First-principles data

## ZrCs2Br5I (I4mm, tetragonal), (100) in-plane biaxial strain of +1.6%, no out-of-plane cell relaxation
DD-RSH-CAM results
computed smallest direct gap: 4.855 eV

## Hf3S3Se2Te (R3)
r²SCAN+D3(BJ) results
mean electron mass: 0.56 m_e

## Sr4N2ClI (R-3m)
DFT-PBEsol results
remark: without LO-TO splitting
top optical phonon: 426 cm-1

## Cu2ZnGeTe4 (I-4), +0.5% biaxial strain in the (110) plane
HISS results
computed smallest direct gap: 1.257 eV
energy relative to the unstrained cell: 0.457 meV/atom
mean in-plane stress, positive in tension: 0.540 GPa

## GaCuCa2 (Fm-3m, cubic)
WC results
elastic constant C44: 38.38 GPa
Poisson's ratio (Hill average): 0.267
longitudinal speed of sound in a polycrystal: 4.447 km/s
transverse speed of sound in a polycrystal: 2.506 km/s
elastic Debye temperature: 294.1 K

## Pb3Ge11 (R3m)
DFT-PBEsol results
density of states within about 0.4 eV of the Fermi level: 0.152 states/eV per atom
shear modulus (Hill average): 28.14 GPa
Young's modulus (Hill average): 71.69 GPa
elastic constant C11: 92.63 GPa
elastic constant C12: 32.55 GPa
elastic constant C13: 31.01 GPa

## Hf2LaBaO5 (P4/mmm, tetragonal)
MACE-MPA-0 (machine-learned potential) results
bulk modulus: 160 GPa

## HfZrN2O (I4mm), at 9 GPa
DFT-HSE06 results
computed smallest direct gap: 3.294 eV

## Zr2BiNaO6 (Imm2, orthorhombic)
vdW-DF3-opt1 results
volume: 13 Å³/atom

## SrCaO2 (I41/amd)
rigid-ion Morse (force field) results
volume: 15 Å³/atom

## HfAu2BaSe3S (P1, triclinic), in the BaAg2HfSe3S lattice
DFT-PBEsol results
lowest optical phonon at the zone centre (negative if imaginary): 28.74 cm⁻¹

## Mg5HgS3Se3 (P3m1, trigonal)
DFT-HSE06 results
energy of formation: -1.3 eV/atom

## tin(IV) sulfide (SnS2) (Pbcn, orthorhombic)
MS-B86bl results
energy of formation: -0.1 eV/atom
expt.: SnS2 (berndtite, P-3m1): formation enthalpy -149.8 kJ/mol (298 K)

## HfZr2N (Immm, orthorhombic), in the Zr2TiN lattice
DFT-r2SCAN results
phonon-limited resistivity at 300 K: 30 μΩ cm

## Y3Ru2Pt (P4/mmm), on the lattice of Y3Ru2Ni
DFT-PBEsol results
density of states within about 0.2 eV of the Fermi level: 0.346 states/eV per atom
Drude plasma energy (mean over directions): 4.666 eV
Drude plasma energy (along c): 5.308 eV
resistivity times mean free path, ρλ (mean over directions): 15.96 10⁻¹⁶ Ω m²
resistivity times mean free path, ρλ (in the basal plane): 17.78 10⁻¹⁶ Ω m²
resistivity times mean free path, ρλ (along c): 13.25 10⁻¹⁶ Ω m²

## TaLaBa2S6 (R-3, rhombohedral)
DFT-HSE06 results
computed band gap: 2.0 eV

## Ge2STe (Cm, monoclinic), (100) plane strained biaxially by +1%
B3PW91 results
computed smallest direct gap: 1.294 eV

## SbGa3P3As (R3m, rhombohedral)
GFN1-xTB (tight binding) results
remark: without LO-TO splitting
top optical phonon: 342 cm-1

## In2Ga2P3Bi (Cmm2, orthorhombic)
DFT-r2SCAN results
shear modulus (Hill average): 33.37 GPa
Young's modulus (Hill average): 84.98 GPa
Poisson's ratio (Hill average): 0.273
longitudinal speed of sound in a polycrystal: 4.432 km/s
transverse speed of sound in a polycrystal: 2.476 km/s
elastic Debye temperature: 278.5 K

## In4SbP3 (Cm, monoclinic)
SevenNet-0 (machine-learned potential) results
volume: 29 Å³/atom

## CdI2-type hafnium disulphide, under 1 GPa
r²SCAN+D3(BJ) results
lattice constant a: 3.605 Å
lattice constant c: 5.748 Å
density: 6.228 g/cm³
mean distance to the nearest neighbour: 2.528 Å
shortest distance from S to its first shell of neighbours: 2.528 Å
longest distance from S to its first shell of neighbours: 2.528 Å
expt.: HfS2 (hexagonal, P-3m1) at ambient pressure: density 6.03 g/cm³ (theoretical density); HfS2 (octahedral coordination, P-3m1) at ambient pressure: a = 3.635, c = 5.837 Å

## PtNiCa2N (P4/mmm, tetragonal)
DFT-r2SCAN results
remark: without LO-TO splitting
top optical phonon: 870 cm-1

## Pd2SrP2 (P4/mmm, tetragonal)
DFT-r2SCAN results
phonon-limited resistivity at 300 K: 30 μΩ cm

## diplatinum silicide (Pt2Si) (Fm-3m, cubic)
PET-OMAD-S (machine-learned potential) results
volume: 15 Å³/atom
expt.: Pt2Si (I4/mmm): volume 15.49 Å³/atom (diffraction)

## Sn2AgNi2Pd (Cmmm, orthorhombic), (100) plane strained biaxially by +0.8%
DFT-PBEsol results
lowest optical phonon at the zone centre (negative if imaginary): 28.83 cm⁻¹

## SnPb3Se2Te2 (Fmm2)
optB86b-vdW results
volume: 32 Å³/atom

## CuAu2Pt3 (P-3m1, trigonal), uniaxial [1-100] strain of -1.5%
DFT-HSE06 results
lowest optical phonon at the zone centre (negative if imaginary): 28.79 cm⁻¹

## Bi4P2S3 (P-3m1, trigonal)
rVV10 results
elastic constant C33: 54.99 GPa
elastic constant C44: 29.23 GPa
Poisson's ratio (Hill average): 0.237

## Mg4RbSb3 (P4/mmm, tetragonal), under 8 GPa
DFT-r2SCAN results
remark: without LO-TO splitting
top optical phonon: 317 cm-1

## K3BrCl2F6 (C2/m, monoclinic)
DFT-r2SCAN results
volume: 23 Å³/atom

## Nb5Ge (Cmmm, orthorhombic)
DFT-r2SCAN results
lattice constant a: 4.428 Å
lattice constant b: 13.62 Å
lattice constant c: 3.474 Å
density: 8.512 g/cm³
mean distance to the nearest neighbour: 2.801 Å

## germanium(IV) sulfide (GeS2) (P3_121, trigonal), (0001) plane strained biaxially by -1.5%
PBEsol+SOC results
computed band gap: 1.9 eV
expt.: unstrained GeS2 (phase not stated): band gap 3.4 eV